First-principles data

(100)-oriented SnCdK₂S₄ surface (space group I4̄), 18.1 Å film | GGA-PBEsol | VBM depth below vacuum: 5.9 eV
body-centered cubic Na, substitutional Ti, 1 in 32 | DFT-LDA (remark: doubtful: it includes the strain energy of another functional's geometry) | substitution energy: 3.1 eV
(110)-oriented WTa₂C₃ surface (space group I4/mmm), 8.8 Å film | MVS | DOS within ~0.2 eV of EF: 0.404 states/eV per atom
FeSnMgF₆ (space group C2) | HSE | magnetic moment per atom: 0.4 μ_B/atom
PtIrMg₄Si₂ (space group P6̄m2), neutral Si vacancy (next to 3 Pt), 32-atom cell, from the pure elements | vdW-DF3-opt1 (remark: doubtful: it includes the strain energy of another functional's geometry) | defect formation energy: 1.5 eV
KLaFe2O6 (space group P4/mmm), neutral K vacancy, 40-atom cell, from the pure elements | WC (remark: doubtful: it includes the strain energy of another functional's geometry) | defect formation energy: 4.4 eV
(001)-oriented TlK₂Cl₃ surface (space group Immm), 6.7 Å film | HISS | calculated electronic band gap: 4.8 eV
Al₈CuRh₂ (space group C2/m), neutral antisite Cu on the Rh sublattice, 33-atom cell, from the pure elements | r²SCAN | defect formation energy: 2.1 eV
(112̄0)-oriented Cu₂Ni₇ surface (space group P3̄1m), 8.5 Å film | GGA-PBEsol | specific surface energy: 2.5 J/m2
RhLiK₂F₆ (space group Fm3̄m) | GGA-PBEsol | calculated electronic band gap: 1.9 eV
L12-ordered PtFe₃ | HISS | DOS within ~0.4 eV of EF: 0.634 states/eV per atom | spin polarization near EF: -72.23 % | maximum atom-resolved spin moment: 3.343 μ_B; vs measured: ordered moment 2.7 μB (for Fe)
Np2AsP (space group P4/mmm) | MACE-MPA-0 (machine-learned potential) | bulk elastic modulus: 111 GPa